First-principles data

HSE06@PBE predicts that the (100) surface of α-cristobalite-like CO2 (P41212) (6.1 Å film) has an ionization potential of 10.78 eV.

HSE06@PBE gives Al5P4As(100) surface (I-4) (4.4 Å thin film) an ionization potential of 5.53 eV.

PBEsol predicts that beta-cuprous chloride(11-20) surface (3.7 Å thin film) has an ionization potential of 4.88 eV.

PBE predicts that a sheet of ScSbSe2S (remark: doubtful) has an ionization potential of 4.95 eV.

LDA gives a two-dimensional structure of 1T-platinum(IV) selenide (1-layer) an ionization potential of 5.89 eV.

r²SCAN+rVV10 gives a sheet of Sb2STe2 (R3m) (2 layers) (remark: doubtful) an ionization potential of 5.80 eV.

PBEsol predicts that cubic strontium difluoride(111) surface (Fm-3m) (13.3 Å thin film) has an ionization potential of 7.75 eV. Measurements on SrF2 (Fm-3m) find an ionisation energy of 10.96 eV (printed as work function, Fermi energy plus half the gap).

r2SCAN gives HgZnS2(11-20) surface (R3m) (4.0 Å thin film) an ionization potential of 6.12 eV.

PBE gives TeS3(111) surface (Im-3m) (9.6 Å thin film) an ionization potential of 5.56 eV.

HSE06@PBE predicts that a two-dimensional structure of ReSSe (P-1) (1-layer) has an ionization potential of 5.61 eV.

HSE06@PBE gives the (10-10) surface of wurtzite BeO (P63mc) (14.0 Å film) an ionization potential of 8.42 eV.

HSE06@PBE gives MgCd2SeTe2(010) surface (Cm) (4.5 Å thin film) an ionization potential of 6.22 eV.

LDA predicts that copper silver sulfide(010) surface (Cmcm) (6.7 Å thin film) has an ionization potential of 5.09 eV.

PBE+D3(BJ) gives rubidium bromide(110) surface (Pm-3m) (16.8 Å thin film) an ionization potential of 5.24 eV.

PW91 gives H-lanthanum orthoborate(010) surface (10.3 Å thin film) an ionization potential of 6.47 eV.

PBE0@PBE gives the (100) surface of NaAuO2 (C2/m) (6.0 Å film) an ionization potential of 7.37 eV.

PBE gives the (10-10) surface of wurtzite MgO (P63mc) (14.3 Å film) an ionization potential of 5.21 eV. As measured, MgO (Fm-3m) has an ionisation energy of 9.1 eV (UPS).

r²SCAN+D3(BJ) predicts that a sheet of GaTeCl (Pnnm) (1 layer) has an ionization potential of 6.83 eV.

r²SCAN+D3(BJ) gives a two-dimensional structure of NbSeSBr2 (C2/m) (1-layer) an ionization potential of 5.80 eV.

r²SCAN+rVV10 gives a two-dimensional structure of PbSn3O4 (Pmm2) (2L) (remark: doubtful) an ionization potential of 5.28 eV.

PBE gives SnGeSTe(11-20) surface (R3m) (8.2 Å thin film) an ionization potential of 4.63 eV.

PBE gives SnSiGe2(11-20) surface (R3m) (8.2 Å film with H-terminated surfaces) an ionization potential of 4.53 eV.

PBE+D3(BJ) predicts that a two-dimensional structure of Al2SeS (R3m) (2L) (remark: doubtful) has an ionization potential of 5.75 eV.

PBEsol+D3(BJ) predicts that rutile-type magnesium dihydride(001) surface (13.5 Å thin film) has an ionization potential of 5.28 eV.

r2SCAN gives tetragonal hafnium dioxide(100) surface (19.5 Å thin film) an ionization potential of 5.91 eV.

PBE+D4 predicts that wurtzite cadmium(II) selenide(10-10) surface (18.7 Å thin film) has an ionization potential of 5.66 eV. Measurements on CdSe (P63mc) find an ionisation energy of 6.62 eV (photoemission).

PW91 predicts that a two-dimensional structure of Ga2SeS (remark: doubtful) has an ionization potential of 5.83 eV.

PBE+D3(BJ) predicts that a two-dimensional structure of BiSbTe3 (C2/m) (1-layer) has an ionization potential of 5.11 eV.

revPBE+D3(BJ) gives In2Ga2AlP5(11-20) surface (R3m) (4.0 Å thin film) an ionization potential of 5.60 eV.

optB88-vdW gives a two-dimensional structure of ZrAsBr (P3m1) (1-layer) (remark: doubtful) an ionization potential of 5.60 eV.

PBE gives the (11-20) surface of AlBN2 (R3m) (5.7 Å film) an ionization potential of 5.30 eV.

HSE06@PBE predicts that zinc-blende boron monophosphide(110) surface (11.2 Å thin film) has an ionization potential of 5.97 eV.